Simulation summary

DFT-LDA run on cristobalite-like germanium diselenide in I-42d finished: hole effective mass mh* harmonically averaged over directions = 0.382 m_0
DFT (PBEsol) run on ordered AlP₀.₅Sb₀.₅ in R3m, -2% biaxial strain parallel to (0001) finished: calculated minimum direct band gap = 0.425 eV
HSE06 hybrid DFT run on ilmenite CdTiO3 in R-3, +1% biaxial strain in the (0001) plane finished: calculated band-gap energy = 4.68 eV [lab value: CdTiO3 (R-3): band gap 3.98 eV (film, 125.07 nm, UV-Vis transmission)]
rSCAN run on Fe₂Co₂Ni in I4mm (remark: doubtful: it includes the strain energy of another functional's geometry) finished: formation enthalpy = 0.13 eV atom⁻¹
DFT (PBE) run on AgInAsCl in I212121, -2% biaxial strain in the (001) plane finished: E_strain = 3.171 meV/atom, mean biaxial stress (tension positive) = -0.773 GPa
HSE06 hybrid DFT run on Al3V3N8 in Pm finished: calculated minimum direct band gap = 1.629 eV
DFT (PBE) run on CsCl-type iron monoaluminide, +2% biaxial strain parallel to (001) finished: average volume per atom = 12.2 Å³ per atom [lab value: unstrained FeAl (Pm-3m): volume 12.32 Å³/atom (diffraction)]
r2SCAN meta-GGA run on ScInGa₂Al₂N₆ in Cm, +0.5% biaxial strain parallel to (100) finished: E_strain = 0.515 meV/atom, mean biaxial stress (tension positive) = 1.524 GPa